Formula	Symmetry	System	Functional	Remark	Result	expt.
In1 Ni4 Sb1	F-43m	-	WC	doubtful: the average over energy may be far from the value at the Fermi level itself, and can even change the other way	density of states within about 0.4 eV of the Fermi energy 0.821 states/eV per atom	-
Al1 Cr2 Fe1	Immm	-	r²SCAN	-	V/N 11 Å3/atom	-
Zn2HfSnO6	R3	1 + 1 superlattice	PBEsol	-	conduction-band effective mass 0.29 mₑ	-
Ag1 Al2 La1 Pd2	P-3m1	-	r²SCAN	-	volumetric mass density 7.298 g/cm³; mean nearest-neighbour (NN) spacing 2.710 angstrom; unit-cell edge length a 4.393 angstrom; c-axis lattice parameter 6.992 angstrom; avg. distance from Pd to its 10 NNs 2.880 angstrom	-
As2 Ba1 Ni1 W1	I-4m2	-	PBEsol	-	V/N 21 Å3/atom	-
Ta2S	P4/nmm	-	HSE06+D3(BJ)	-	density of states within about 0.4 eV of the Fermi energy 0.371 states/eV per atom	-
Cr1 Mg2 Mo1 N4	P-6m2	1:1 superlattice	HSE06	-	density of states within about 0.4 eV of the Fermi energy 0.036 states/eV per atom	-
Au2 Ba2 In1	Immm	-	r²SCAN	-	V/N 31 Å3/atom	-
ZrTaV2GeSi	P4mm	1 + 1 superlattice	SevenNet-0 (machine-learned potential)	-	C44 63.31 GPa; ω_max(Γ) of the simulation cell 357.5 cm⁻¹; Poisson's ratio (Voigt–Reuss–Hill average) 0.389	-
Cr1 Fe1 Si2	Fm-3m	-	MS-PBEl	-	total magnetic moment per atom 0.4 μ_B/atom	-
Al2 C1 Lu6 O1	P4/mmm	1:1 superlattice	PBEsol	-	enthalpy of formation -0.9 eV atom⁻¹	-
Al8 Co1 Fe2 Mn1	P4/mmm	1:1 superlattice	r²SCAN	doubtful	C44 171.2 GPa; Poisson's ratio (Voigt–Reuss–Hill average) 0.222; polycrystalline longitudinal elastic wave velocity v_l 6.022 km s⁻¹; transverse wave speed c_T in a polycrystalline solid 3.601 km s⁻¹; Debye characteristic temperature from elastic data 506.2 K	-
Sb1 Sn1	Pmna	2:2 superlattice	PET-OMAD-S (machine-learned potential)	-	V/N 28 Å3/atom	Sb1 Sn1 (Fm-3m): volume 28.79 Å³/atom (diffraction)
As1 P1 Pd1 Y1	P4/nmm	-	MACE-MPA-0 (machine-learned potential)	-	ω_max(Γ) of the simulation cell 237.2 cm⁻¹	-
Al1 Ta2 W1	P4/mmm	-	r²SCAN	-	density of states within about 0.4 eV of the Fermi energy 0.509 states/eV per atom	-
Al1 Cu2 Ga1 O4	P-3m1	1:1 superlattice	HSE06	-	conduction-band effective mass 0.54 mₑ	-